First-principles data

Cd3S2Se (P-3m1); PBEsol; stiffness matrix element C33 121.4 GPa; stiffness matrix element C44 39.48 GPa; ν (Hill average) 0.307; polycrystalline longitudinal sound velocity 4.415 km/s; transverse elastic wave velocity in the polycrystal 2.328 km/s; θD from the mean sound velocity 283.1 K
trigonal Li2F (P-3m1); PBEsol; stiffness matrix element C33 102.5 GPa; stiffness matrix element C44 7.04 GPa; ν (Hill average) 0.260
hexagonal CdTe; PBEsol; stiffness matrix element C33 71.24 GPa; stiffness matrix element C44 11.80 GPa; ν (Hill average) 0.351; polycrystalline longitudinal sound velocity 3.217 km/s; transverse elastic wave velocity in the polycrystal 1.540 km/s; θD from the mean sound velocity 158.8 K; vs experimental value: CdTe (zincblende, F-43m): Poisson's ratio = 0.41, longitudinal speed of sound = 3.35 km/s, transverse speed of sound = 1.7 km/s (300 K), Debye temperature = 160 K (calorimetric, low-temperature limit)
tetragonal Li2TaSbO6 (P4/m); PBE; stiffness matrix element C33 445.5 GPa; stiffness matrix element C44 71.04 GPa; ν (Hill average) 0.233; polycrystalline longitudinal sound velocity 6.908 km/s; transverse elastic wave velocity in the polycrystal 4.078 km/s; θD from the mean sound velocity 595.3 K
tetragonal Na2TaNbO6 (P4/mmm); PBEsol; stiffness matrix element C33 454.9 GPa; stiffness matrix element C44 77.76 GPa; ν (Hill average) 0.264; polycrystalline longitudinal sound velocity 7.901 km/s; transverse elastic wave velocity in the polycrystal 4.474 km/s; θD from the mean sound velocity 642.0 K
tetragonal ZrHfC2 (P4/mmm), on the lattice of ZrTiC2; PBE; stiffness matrix element C33 701.9 GPa; stiffness matrix element C44 174.0 GPa; ν (Hill average) 0.235; polycrystalline longitudinal sound velocity 7.595 km/s; transverse elastic wave velocity in the polycrystal 4.469 km/s; θD from the mean sound velocity 648.9 K
LiMgSb (P4/nmm); r2SCAN; stiffness matrix element C33 75.52 GPa; stiffness matrix element C44 36.49 GPa
defect chalcopyrite CdGa2S4 (I-4); PBEsol; stiffness matrix element C33 58.15 GPa; stiffness matrix element C44 33.83 GPa; ν (Hill average) 0.265; polycrystalline longitudinal sound velocity 4.178 km/s; transverse elastic wave velocity in the polycrystal 2.361 km/s; θD from the mean sound velocity 278.3 K; vs experimental value: CdGa2S4 (phase not stated): Debye temperature = 373 K (80 K, calorimetric, effective value from heat capacity at the stated temperature)
hexagonal ZnTe (P6_3mc); PBEsol; stiffness matrix element C33 101.1 GPa; stiffness matrix element C44 19.30 GPa; ν (Hill average) 0.302; polycrystalline longitudinal sound velocity 3.808 km/s; transverse elastic wave velocity in the polycrystal 2.026 km/s; θD from the mean sound velocity 222.2 K; vs experimental value: ZnTe (F-43m): Poisson's ratio = 0.31, longitudinal speed of sound = 3.8 km/s (298 K); ZnTe (zincblende, F-43m): Debye temperature = 223 K (from elastic constants, low-temperature limit)
trigonal Ga2AlNAs2 (P3m1); LDA; stiffness matrix element C33 202.2 GPa; stiffness matrix element C44 41.10 GPa; ν (Hill average) 0.303; calculated Vickers hardness (empirical relation) 6.321 GPa; polycrystalline longitudinal sound velocity 5.402 km/s; transverse elastic wave velocity in the polycrystal 2.870 km/s
tetragonal Cd3F2Br4 (I4/mmm); r2SCAN; stiffness matrix element C33 104.3 GPa; stiffness matrix element C44 3.79 GPa
rhombohedral Ga2Se2Te (R-3m); LDA; stiffness matrix element C33 43.24 GPa; stiffness matrix element C44 13.05 GPa
rhombohedral GeSe; PBE; stiffness matrix element C33 36.00 GPa; stiffness matrix element C44 28.60 GPa; ν (Hill average) 0.219; polycrystalline longitudinal sound velocity 3.616 km/s; transverse elastic wave velocity in the polycrystal 2.169 km/s; θD from the mean sound velocity 249.5 K
Mg3Zn2CdSe6 (P31m); r2SCAN+D4; stiffness matrix element C33 93.44 GPa; stiffness matrix element C44 16.56 GPa; ν (Hill average) 0.344; polycrystalline longitudinal sound velocity 4.342 km/s; transverse elastic wave velocity in the polycrystal 2.120 km/s; θD from the mean sound velocity 241.9 K
tetragonal Ba8Sb4OH2 (I4/mmm); PBEsol; stiffness matrix element C33 71.92 GPa; stiffness matrix element C44 16.43 GPa; ν (Hill average) 0.251; polycrystalline longitudinal sound velocity 3.464 km/s; transverse elastic wave velocity in the polycrystal 1.998 km/s; θD from the mean sound velocity 206.2 K
tetragonal CoIr2Si6 (I4/mmm); PBE; stiffness matrix element C33 230.9 GPa; stiffness matrix element C44 54.35 GPa
tetragonal ThInTe (P4/nmm); r2SCAN; stiffness matrix element C33 91.09 GPa; stiffness matrix element C44 38.07 GPa; ν (Hill average) 0.283; polycrystalline longitudinal sound velocity 3.670 km/s; transverse elastic wave velocity in the polycrystal 2.021 km/s; θD from the mean sound velocity 216.2 K
Ruddlesden-Popper Ba2ZrO4 (I4/mmm); PBE; stiffness matrix element C33 181.4 GPa; stiffness matrix element C44 45.69 GPa
rhombohedral PbSnSe3 (R3m); LDA; stiffness matrix element C33 40.80 GPa; stiffness matrix element C44 9.85 GPa
trigonal In3P2As (P3m1); r2SCAN+rVV10; stiffness matrix element C33 128.2 GPa; stiffness matrix element C44 28.12 GPa; ν (Hill average) 0.294; calculated Vickers hardness (empirical relation) 4.890 GPa; polycrystalline longitudinal sound velocity 4.683 km/s; transverse elastic wave velocity in the polycrystal 2.530 km/s
rhombohedral YAlO3 (R32); PBEsol; stiffness matrix element C33 229.3 GPa; stiffness matrix element C44 75.28 GPa; ν (Hill average) 0.313; polycrystalline longitudinal sound velocity 7.707 km/s; transverse elastic wave velocity in the polycrystal 4.024 km/s; θD from the mean sound velocity 597.0 K; vs experimental value: YAlO3 (Pnma): longitudinal speed of sound = 8.127 km/s (isotropic value from measured K); YAlO3 (perovskite structure, Pnma): transverse speed of sound = 4.57 km/s (polycrystal)
tetragonal Rb3K3Ag2O2 (P-4m2); AM05; stiffness matrix element C33 36.41 GPa; stiffness matrix element C44 9.57 GPa
wurtzite GaN; LDA; stiffness matrix element C33 402.5 GPa; stiffness matrix element C44 94.63 GPa; ν (Hill average) 0.264; calculated Vickers hardness (empirical relation) 16.82 GPa; polycrystalline longitudinal sound velocity 7.488 km/s; transverse elastic wave velocity in the polycrystal 4.241 km/s; vs experimental value: C33 = 398 GPa (wurtzite, single crystal, bulk), C44 = 105 GPa (298 K), Poisson's ratio = 0.183 (298 K), Vickers hardness = 12 GPa (295 K), longitudinal speed of sound = 7.799 km/s (single crystal, average of measured single-crystal elastic constants), transverse speed of sound = 4.444 km/s (single crystal, average of measured single-crystal elastic constants)
rhombohedral CdSnO3 (R32); PBE+D3(BJ); stiffness matrix element C33 185.8 GPa; stiffness matrix element C44 45.82 GPa; ν (Hill average) 0.358; polycrystalline longitudinal sound velocity 5.416 km/s; transverse elastic wave velocity in the polycrystal 2.544 km/s; θD from the mean sound velocity 359.6 K; vs experimental value: CdSnO3 (perovskite structure, Pnma): longitudinal speed of sound = 6.33 km/s (polycrystal), transverse speed of sound = 3.38 km/s (polycrystal)
trigonal TiO2 (P3_221); PBE; stiffness matrix element C33 101.3 GPa; stiffness matrix element C44 10.70 GPa; ν (Hill average) 0.407; polycrystalline longitudinal sound velocity 6.537 km/s; transverse elastic wave velocity in the polycrystal 2.594 km/s; θD from the mean sound velocity 321.9 K; vs experimental value: TiO2 (rutile, P42/mnm): longitudinal speed of sound = 9.2 km/s (polycrystal), transverse speed of sound = 5.137 km/s (single crystal, 298 K, Hill average from single-crystal constants, ultrasonic pulse); TiO2 (tetragonal): Poisson's ratio = 0.268 (polycrystal, 293 K), Debye temperature = 760 K (single crystal)
In2NAs (P-4m2); r2SCAN; stiffness matrix element C33 108.2 GPa; stiffness matrix element C44 40.38 GPa; ν (Hill average) 0.333; calculated Vickers hardness (empirical relation) 4.882 GPa; polycrystalline longitudinal sound velocity 4.564 km/s; transverse elastic wave velocity in the polycrystal 2.285 km/s
tetragonal Ba2AlTaO6 (P4/mmm); LDA; stiffness matrix element C33 266.3 GPa; stiffness matrix element C44 132.0 GPa
α-GeTe (R3m); PBE; stiffness matrix element C33 33.67 GPa; stiffness matrix element C44 23.79 GPa
tetragonal InAlP2 (P-4m2), on the lattice of GaAlP2; PBEsol; stiffness matrix element C33 143.6 GPa; stiffness matrix element C44 44.99 GPa
Sc2O2Te (I4/mmm); RPBE; stiffness matrix element C33 132.9 GPa; stiffness matrix element C44 14.97 GPa; ν (Hill average) 0.304; polycrystalline longitudinal sound velocity 5.224 km/s; transverse elastic wave velocity in the polycrystal 2.773 km/s; θD from the mean sound velocity 358.6 K
tetragonal Ge3Si (P-4m2); LDA; stiffness matrix element C33 133.0 GPa; stiffness matrix element C44 67.16 GPa; ν (Hill average) 0.220; calculated Vickers hardness (empirical relation) 8.283 GPa; polycrystalline longitudinal sound velocity 5.686 km/s; transverse elastic wave velocity in the polycrystal 3.406 km/s
chalcopyrite AgAlSe2; PBE; stiffness matrix element C33 60.48 GPa; stiffness matrix element C44 17.07 GPa; ν (Hill average) 0.380; polycrystalline longitudinal sound velocity 3.960 km/s; transverse elastic wave velocity in the polycrystal 1.744 km/s; θD from the mean sound velocity 199.2 K